Computed values

Li2Tl2STeSe2 [P1] by HSE06 hybrid DFT → theoretical bandgap energy 1.56 eV
CsAgHfF6 [P312], [1-100]–[11-20] shear strain: +4.5% by HSE06 hybrid DFT → lowest zone-centre optic mode frequency (negative when imaginary) 33.87 cm⁻¹
Eu2PdPtGe6 [Amm2] by r2SCAN meta-GGA → vL (polycrystal) 3.968 km/s, speed of sound (shear waves, polycrystal) 1.996 km/s, elastic-constant Debye temperature TD 245.0 K
Cr2Ta2C3 [C2/m], biaxial ε∥ = +3%, (010) plane by HSE06 hybrid DFT → theoretical bandgap energy 0.00 eV
MnPdNi2 [P4/mmm] by HISS → average volume per atom 13.9 A^3/atom
ZrMoCN [P31m] by PET-OMAD-S (machine-learned potential) (remark: without LO-TO splitting) → highest optical phonon frequency at Γ 786 cm⁻¹
Ga2AlNP2 [P3m1] by DFT (PBEsol) → average volume per atom 17.1 A^3/atom
La4Y2SnSiC2 [I4/mmm] by vdW-DF3-opt1 → density of states within about 0.4 eV of the Fermi energy 0.526 states/eV per atom
Sr2Sn [Fm-3m], at a pressure of 8 GPa by WC → theoretical bandgap energy 0.16 eV
TaWRe2P4 [Fmm2] by r2SCAN+SOC → average volume per atom 14.5 A^3/atom
La2Mn2O3Te2 [I4/mmm], -1.6% biaxial strain in the (100) plane by MACE-MPA-0 (machine-learned potential) → average volume per atom 20.0 A^3/atom
WAlS4 [C2/m] by r2SCAN meta-GGA → heat of formation -0.80 eV per atom
Ca2AuCu [Fm-3m] by DFT (PBEsol) → C44 26.82 GPa, Drude plasma energy ħω_p averaged over directions 6.250 eV, direction-averaged resistivity scaling figure of merit (ρ0λ) 9.174 10⁻¹⁶ Ω m², Poisson's ratio νH in the Hill approximation 0.306, vL (polycrystal) 3.541 km/s, speed of sound (shear waves, polycrystal) 1.871 km/s
VCu [P4/mmm] by WC (remark: doubtful) → density of states within about 0.2 eV of the Fermi energy 1.059 states/eV per atom
Heusler Co2MnGa, biaxial ε∥ = +2%, (111) plane by r2SCAN meta-GGA → lattice constant a 5.739 angstrom, ρ_calc 8.524 g/cm^3, mean nearest-neighbour (NN) spacing 2.440 angstrom, shortest Ga–neighbor distance in the first coordination shell 2.439 angstrom, distance from Ga to its farthest first-shell neighbor 2.500 angstrom, lattice strain perpendicular to the (111) planes -0.701 % [measured: unstrained Co2MnGa (L21 full Heusler, Fm-3m): a = 5.77 Å (300 K, powder XRD)]
In4GaAs4P [Imm2] by r2SCAN meta-GGA → average volume per atom 26.7 A^3/atom
Hf4CoSi [I422] by WC → density of states within about 0.2 eV of the Fermi energy 1.101 states/eV per atom
La4Pt2Cu5Ag [Fmm2] by BEEF-vdW → heat of formation -0.52 eV per atom
Au2AsPSe8 [C2] by r2SCAN meta-GGA (remark: without LO-TO splitting) → highest optical phonon frequency at Γ 432 cm⁻¹
MgGa2PbN4 [I-42m] by PET-OMAD-S+D3(BJ) (machine-learned potential) → Hill-averaged shear modulus GH 65.82 GPa, E_VRH 172.0 GPa, C11 193.0 GPa, C12 123.9 GPa, C13 121.4 GPa, C33 215.6 GPa
VW3N4 [Amm2], on the lattice of TaW3N4 by r2SCAN meta-GGA → intrinsic resistivity at 300 K 33.0 micro-ohm cm
RuPtGa2 [P4/mmm] by PET-OMat-S (machine-learned potential) → Hill-averaged shear modulus GH 68.84 GPa, E_VRH 183.3 GPa, C11 267.5 GPa, C12 143.3 GPa, C13 137.8 GPa, C33 261.7 GPa
AuAg2In [P4/mmm] by DFT-LDA → theoretical bandgap energy 0.00 eV
In4P3Bi [P-43m] by DFT (PBEsol) → theoretical bandgap energy 0.00 eV